Calculated properties

## WCrAlC in P63mc
MACE-MPA-0 (machine-learned potential) results
stiffness matrix element C44: 116.2 GPa
isotropic Poisson ratio (VRH): 0.284
longitudinal acoustic velocity (polycrystalline average): 6.188 km/s
S-wave velocity of the polycrystalline material: 3.400 km/s
θD from elastic constants: 487.4 K

## ordered Ta₀.₅Nb₀.₅Ru in P4mm, no. 99
PET-OMat-S (machine-learned potential) results
stiffness matrix element C44: 63.19 GPa
isotropic Poisson ratio (VRH): 0.361
longitudinal acoustic velocity (polycrystalline average): 5.024 km/s
S-wave velocity of the polycrystalline material: 2.341 km/s
θD from elastic constants: 310.4 K

## Ge₄C in I4̄m2, no. 119
GFN1-xTB (tight binding) results
stiffness matrix element C44: 44.90 GPa
isotropic Poisson ratio (VRH): 0.293
HV (empirical estimate): 6.622 GPa
longitudinal acoustic velocity (polycrystalline average): 5.354 km/s
S-wave velocity of the polycrystalline material: 2.897 km/s
θD from elastic constants: 359.3 K

## ZnGeN2 in R3m
DFT-LDA results
stiffness matrix element C44: 71.93 GPa

## In6AlP5As2 in I4mm
PET-OMAD-S (machine-learned potential) results
stiffness matrix element C44: 18.07 GPa
isotropic Poisson ratio (VRH): 0.311
longitudinal acoustic velocity (polycrystalline average): 4.206 km/s
S-wave velocity of the polycrystalline material: 2.201 km/s
θD from elastic constants: 266.4 K

## ZnMg₆Se₇ in R3̄m, no. 166
SevenNet-0 (machine-learned potential) results
stiffness matrix element C44: 25.25 GPa
isotropic Poisson ratio (VRH): 0.322
longitudinal acoustic velocity (polycrystalline average): 4.889 km/s
S-wave velocity of the polycrystalline material: 2.504 km/s
θD from elastic constants: 303.9 K

## WHfO₄ in I4̄m2, no. 119
CHGNet 0.3.0 (machine-learned potential) results
remark: doubtful: it relaxed to a cell whose proportions differ from the given one's by over 8%
stiffness matrix element C44: 26.76 GPa
isotropic Poisson ratio (VRH): 0.395
longitudinal acoustic velocity (polycrystalline average): 4.604 km/s
S-wave velocity of the polycrystalline material: 1.915 km/s
θD from elastic constants: 267.2 K

## Co3PdSi4 in R3
PET-OMat-S (machine-learned potential) results
stiffness matrix element C44: 77.34 GPa
isotropic Poisson ratio (VRH): 0.318
longitudinal acoustic velocity (polycrystalline average): 6.640 km/s
S-wave velocity of the polycrystalline material: 3.432 km/s
θD from elastic constants: 504.0 K

## AlScYN₃ in P3m1, no. 156
MACE-MPA-0 (machine-learned potential) results
stiffness matrix element C44: 115.7 GPa
isotropic Poisson ratio (VRH): 0.247
longitudinal acoustic velocity (polycrystalline average): 8.394 km/s
S-wave velocity of the polycrystalline material: 4.866 km/s
θD from elastic constants: 712.3 K

## SnTiPb₂O₆ in P4/mmm, no. 123
SevenNet-l3i5 (machine-learned potential) results
stiffness matrix element C44: 72.42 GPa
isotropic Poisson ratio (VRH): 0.280
longitudinal acoustic velocity (polycrystalline average): 5.526 km/s
S-wave velocity of the polycrystalline material: 3.053 km/s
θD from elastic constants: 427.6 K

## Al₂CuTa in I4/mmm, no. 139
PET-OMat-S (machine-learned potential) results
stiffness matrix element C44: 52.08 GPa
isotropic Poisson ratio (VRH): 0.393

## face-centered cubic palladium
optB88-vdW results
stiffness matrix element C44: 67.05 GPa
lab value: C44 71.37 GPa (single crystal, 293 K, ultrasonic)

## ordered Sn₀.₂₅Ge₀.₃₇₅Si₀.₃₇₅ in P3m1, no. 156
DFT-LDA results
remark: doubtful
stiffness matrix element C44: 38.67 GPa
isotropic Poisson ratio (VRH): 0.256
HV (empirical estimate): 6.197 GPa
longitudinal acoustic velocity (polycrystalline average): 5.115 km/s
S-wave velocity of the polycrystalline material: 2.930 km/s
θD from elastic constants: 338.7 K

## Al5P3As2 in R3m
GFN1-xTB (tight binding) results
stiffness matrix element C44: 29.68 GPa

## GaY₄N₅ in R3̄m, no. 166
PET-MAD-S 1.6 (machine-learned potential) results
stiffness matrix element C44: 91.84 GPa
isotropic Poisson ratio (VRH): 0.274
longitudinal acoustic velocity (polycrystalline average): 6.676 km/s
S-wave velocity of the polycrystalline material: 3.725 km/s
θD from elastic constants: 517.4 K

## AlZnMn₆C₂ in P4/mmm, no. 123
MACE-MPA-0 (machine-learned potential) results
stiffness matrix element C44: 86.52 GPa

## ScInO₃ in R3̄c, no. 167
SevenNet-0 (machine-learned potential) results
stiffness matrix element C44: 52.14 GPa
isotropic Poisson ratio (VRH): 0.332
longitudinal acoustic velocity (polycrystalline average): 6.365 km/s
S-wave velocity of the polycrystalline material: 3.192 km/s
θD from elastic constants: 456.0 K

## Ta in Im-3m
GGA-PBEsol results
stiffness matrix element C44: 77.12 GPa
ħω_p (directional average): 9.114 eV
bulk resistivity × MFP, directional mean: 4.117 10⁻¹⁶ Ω m²
isotropic Poisson ratio (VRH): 0.349
longitudinal acoustic velocity (polycrystalline average): 4.225 km/s
S-wave velocity of the polycrystalline material: 2.035 km/s
lab value: C44 81.8 GPa (single crystal, 298 K, adiabatic), plasma energy 6.2 eV, Poisson's ratio 0.34 (polycrystal, annealed, commercial purity), longitudinal speed of sound 4.1 km/s (polycrystal, 293 K), transverse speed of sound 2036 m/s (293 K)

## ordered Ge₀.₇₅Sn₀.₂₅ in P4̄m2, no. 115
PET-OMAD-S (machine-learned potential) results
stiffness matrix element C44: 35.62 GPa
isotropic Poisson ratio (VRH): 0.280
HV (empirical estimate): 4.242 GPa
longitudinal acoustic velocity (polycrystalline average): 4.102 km/s
S-wave velocity of the polycrystalline material: 2.269 km/s
θD from elastic constants: 255.3 K

## wurtzite aluminium nitride in P6₃mc, no. 186, lattice parameters set to GaN values
PET-OMAD-S (machine-learned potential) results
stiffness matrix element C44: 101.3 GPa
isotropic Poisson ratio (VRH): 0.183
longitudinal acoustic velocity (polycrystalline average): 9.858 km/s
S-wave velocity of the polycrystalline material: 6.137 km/s
θD from elastic constants: 895.2 K
lab value: unstrained AlN (P63mc): C44 124.6 GPa (single crystal, ultrasonic pulse-echo), Poisson's ratio 0.25 (ceramic, hot-pressed), longitudinal speed of sound 10.92 km/s (single crystal, average of measured single-crystal elastic constants), transverse speed of sound 6.396 km/s (single crystal, average of measured single-crystal elastic constants), Debye temperature 988 K (300 K)

## TiLa₂SnO₆ in R3̄, no. 148
SevenNet-l3i5 (machine-learned potential) results
stiffness matrix element C44: 26.68 GPa
isotropic Poisson ratio (VRH): 0.335
longitudinal acoustic velocity (polycrystalline average): 4.702 km/s
S-wave velocity of the polycrystalline material: 2.344 km/s
θD from elastic constants: 320.0 K

## zinc indium selenide in I4̄, no. 82
PET-OMAD-S (machine-learned potential) results
stiffness matrix element C44: 24.58 GPa
isotropic Poisson ratio (VRH): 0.270
longitudinal acoustic velocity (polycrystalline average): 3.222 km/s
S-wave velocity of the polycrystalline material: 1.807 km/s
θD from elastic constants: 201.0 K

## ZrSnSe₃ in R3m, no. 160
SevenNet-l3i5 (machine-learned potential) results
stiffness matrix element C44: 6.58 GPa
isotropic Poisson ratio (VRH): 0.399
longitudinal acoustic velocity (polycrystalline average): 3.555 km/s
S-wave velocity of the polycrystalline material: 1.457 km/s
θD from elastic constants: 156.6 K

## Cd₄P₂Se in P6̄m2, no. 187
PET-OMAD-S (machine-learned potential) results
stiffness matrix element C44: 3.22 GPa
isotropic Poisson ratio (VRH): 0.394